## cubic MgPd2Ag (space group Fm-3m)
AM05 results
mean atomic volume: 16 Å³ per atom

## In3AlN2P2 (space group Pmm2)
r²SCAN-L results
mean atomic volume: 19 Å³ per atom

## orthorhombic Li2UO4 (space group Cmmm)
r2SCAN results
mean atomic volume: 13 Å³ per atom
measured: Li2UO4 (Pnma): volume 11.73 Å³/atom (diffraction)

## orthorhombic Nb2WVS8 (space group Pmm2)
rVV10 results
mean atomic volume: 19 Å³ per atom